First-principles data

hexagonal ScMg3 intermetallic (space group P63/mmc, #194); PBEsol; atomic volume: 22.4 A^3/atom
rhombohedral Ti2Pt2GeC (space group R3m, #160); LDA; atomic volume: 15.3 A^3/atom
rutile WO2 (space group P42/mnm, #136); PBEsol; atomic volume: 11.0 A^3/atom [observed: WO2 (P21/c): volume 11.09 Å³/atom (diffraction)]
trigonal magnesium cadmium zinc selenide (Mg3Cd2ZnSe6) (space group P3m1, #156); PET-OMat-S+D3(BJ) (machine-learned potential); atomic volume: 26.3 A^3/atom
La2Pt3Si (space group Pmm2); AM05; atomic volume: 21.6 A^3/atom
triclinic Cu3As2O8 (space group P-1, #2); HSEsol (remark: not the ground state); atomic volume: 11.6 A^3/atom [observed: Cu3As2O8 (P21/c): volume 11.85 Å³/atom (diffraction)]
Al8P3As4Sb (space group Pm); optB88-vdW; atomic volume: 23.2 A^3/atom
monoclinic SnSe2O6 (space group P21/c, #14), (100)-plane biaxial strain: +2.4%; PBEsol; atomic volume: 15.5 A^3/atom
rhombohedral Cd3HgSb4As4 (space group R3m, #160), (0001)-plane biaxial strain: +4.5%; CHGNet 0.3.0 (machine-learned potential) (remark: doubtful: it relaxed to a cell whose proportions differ from the given one's by over 8%); atomic volume: 28.6 A^3/atom
hexagonal zirconium selenide (Zr2Se) (space group P63/mmc, #194), (11-20)-plane biaxial strain: +1.5%; GFN1-xTB (tight binding) (remark: doubtful: it relaxed to a cell whose proportions differ from the given one's by over 8%); atomic volume: 27.4 A^3/atom [observed: unstrained Zr2Se (Pnnm): volume 19.91 Å³/atom (diffraction)]
orthorhombic CaCO3 (space group Imm2, #44); r2SCAN+D3(BJ); atomic volume: 11.7 A^3/atom [observed: CaCO3 (R-3c): volume 12.27 Å³/atom (diffraction)]
tetragonal zirconium molybdenum germanide (ZrMo5Ge2) (space group P-4m2, #115); HSE06; atomic volume: 15.5 A^3/atom
tetragonal In3GaBi4 intermetallic (space group I-42m, #121); SOGGA11; atomic volume: 36.7 A^3/atom
rhombohedral BaP2B2O7 (space group R-3m, #166); r2SCAN; atomic volume: 12.1 A^3/atom
trigonal rhodium silver antimonide (Rh3Ag2Sb) (space group P-3m1, #164); HSE06; atomic volume: 15.7 A^3/atom
tetragonal MgCd2S2Se (space group I-4m2, #119), (001)-plane biaxial strain: +2.4%; PBEsol; atomic volume: 25.3 A^3/atom
orthorhombic niobium carbide (NbC) (space group Cmcm, #63); HSEsol; atomic volume: 11.9 A^3/atom [observed: NbC (Fm-3m): volume 11.16 Å³/atom (diffraction)]
cubic WRhCu4 intermetallic (space group F-43m, #216); PBEsol; atomic volume: 12.1 A^3/atom
monoclinic Rb2Ra2S2O (space group Cm, #8); PBEsol; atomic volume: 37.3 A^3/atom
orthorhombic titanium sulfide (TiS3) (space group Cmcm, #63); GFN1-xTB (tight binding) (remark: doubtful: it relaxed to a cell whose proportions differ from the given one's by over 8%); atomic volume: 16.2 A^3/atom [observed: TiS3 (P21/m): volume 18.12 Å³/atom (293 K, diffraction)]
LaYPd2 (space group Amm2); r2SCAN+SOC; atomic volume: 23.9 A^3/atom
orthorhombic indium gallium aluminum arsenide (In2GaAlAs4) (space group Amm2, #38); LDA; atomic volume: 24.8 A^3/atom
MgNiCuZn (space group F-43m), at 2.5 GPa; PBEsol; atomic volume: 12.6 A^3/atom
rhombohedral potassium lanthanum sulfide (KLaS2) (space group R-3m, #166); PBEsol; atomic volume: 28.2 A^3/atom [observed: volume 28.79 Å³/atom (300 K, diffraction)]
trigonal Rh2In3 intermetallic (space group P-3m1, #164), under 8 GPa; rMS-RPBEl; atomic volume: 18.2 A^3/atom
tetragonal AuNa2Ag intermetallic (space group I-4m2, #119); PBEsol; atomic volume: 19.7 A^3/atom
hexagonal Na3Ca3P2Sb (space group P-62m, #189); r2SCAN; atomic volume: 24.6 A^3/atom
trigonal lithium titanium nitride (Li2TiN2) (space group P-3m1, #164), under uniaxial strain of +1.2% in the [1-100] direction; r2SCAN; atomic volume: 8.8 A^3/atom
monoclinic potassium silver zinc oxide (KAgZn3O4) (space group Cm, #8); PBEsol; atomic volume: 13.3 A^3/atom
tetragonal magnesium zinc mercury sulfide (Mg2ZnHgS4) (space group P-42m, #111); PBEsol; atomic volume: 22.3 A^3/atom
tetragonal MgV2Rh3 intermetallic (space group P4/mmm, #123); HSE06; atomic volume: 13.9 A^3/atom
monoclinic calcium molybdenum oxide (CaMoO4) (space group P21/c, #14); r2SCAN+D3(BJ)-ATM; atomic volume: 33.2 A^3/atom [observed: CaMoO4 (I41/a): volume 12.99 Å³/atom (298 K, diffraction)]